With hybrid DFT (HSE06), we obtain for Ba2SrS3 [Immm] (remark: without LO-TO splitting) a highest zone-center phonon frequency of 213 cm⁻¹. Calculations on Cu2FeSiS4 [#121] with SevenNet-l3i5 (machine-learned potential) (remark: not the ground state; without LO-TO splitting) yield a highest zone-center phonon frequency of 462 cm⁻¹. With SevenNet-0 (machine-learned potential), we obtain for MnZnGa [P4/nmm] a lowest optical phonon at the zone centre (negative if imaginary) of 90.17 cm⁻¹. Calculations on TiNbPt6 [#123] (lattice parameters set to TiNbRu6 values) with OFR2 yield a density of states within about 0.2 eV of the Fermi level of 0.954 states/eV per atom. Calculations on TaNb4N5 [Amm2] with r²SCAN+SOC yield a volume of 11 Å³ per atom. Calculations on Ga4AlN4As [#160] with HSE12s yield a theoretical band gap of 0.0 eV. Calculations on LaSc3O6 [#146] with DFT (PBEsol) yield a volume of 12 Å³ per atom. With DFT (r2SCAN), we obtain for NiAu2Zn3 [#123] a formation energy of -0.2 eV per atom. With HSE06+D3(BJ), we obtain for Hf3S2Se3Te [#156] (under biaxial strain of -1.6% in the (0001) plane) a density of states within about 0.2 eV of the Fermi level of 0.141 states/eV per atom, an energy relative to the unstrained cell of 5.856 meV/atom and a mean in-plane stress, positive in tension of -2.296 GPa. Calculations on SnWMoS6 [#8] (uniaxial [010] strain of +1%) with mBJ yield a theoretical smallest direct gap of 0.613 eV. With MS0, we obtain for La2AlPb [#38] a formation energy of -0.6 eV per atom. With DFT (r2SCAN), we obtain for HfZr3Ru4Sb4 [P-43m] a formation energy of -0.7 eV per atom. Calculations on BaSrZn4O6 [#12] with DFT (PBEsol) (remark: doubtful) yield a hole mass (harmonic mean over directions) of 0.960 m_e. As measured, ZnSe (F-43m) at ambient pressure has a volume of 22.76 Å³/atom (diffraction). With DFT (PBEsol), we obtain for zincblende ZnSe [#216] (under 2 GPa pressure) a volume of 22 Å³ per atom. With hybrid DFT (HSE06), we obtain for InB3Sb2As2 [#38] (under biaxial strain of -4.5% in the (001) plane) a theoretical band gap of 0.0 eV. Calculations on Ru3NiAl4 [#47] with DFT (r2SCAN) yield a lattice constant a of 3.012 Å, a lattice constant b of 4.135 Å, a lattice constant c of 8.297 Å, a density of 7.550 g/cm³ and a mean distance to the nearest neighbour of 2.533 Å. Experimentally, Zn2SiO4 (R-3) has a static permittivity of 6.6 (polycrystal, millimetre-wave dielectric measurement). With DFT (r2SCAN), we obtain for spinel Zn2SiO4 a static dielectric constant of 11. Calculations on O [#136] with DFT (LDA) yield a lowest optical phonon at the zone centre (negative if imaginary) of 61.23 cm⁻¹. Calculations on CuCdI3 [C2/m] with rVV10 yield a theoretical band gap of 1.0 eV. With DFT (PBEsol), we obtain for NaAlSnTeSe3 [#1] (under 6 GPa pressure) a volume of 24 Å³ per atom. With DFT (PBEsol), we obtain for Zr2CuB2 [#65] a longitudinal speed of sound in a polycrystal of 6.548 km/s, a transverse speed of sound in a polycrystal of 3.706 km/s and an elastic Debye temperature of 523.5 K. Calculations on Cs2GeP2 [#72] (under biaxial strain of -3.6% in the (100) plane) with DFT (LDA) yield a volume of 30 Å³ per atom. With LAK, we obtain for RuPt2Ag [P4/mmm] a formation energy of 0.0 eV per atom. Calculations on NbVC [#129] with DFT (PBEsol) yield a volume of 12 Å³ per atom.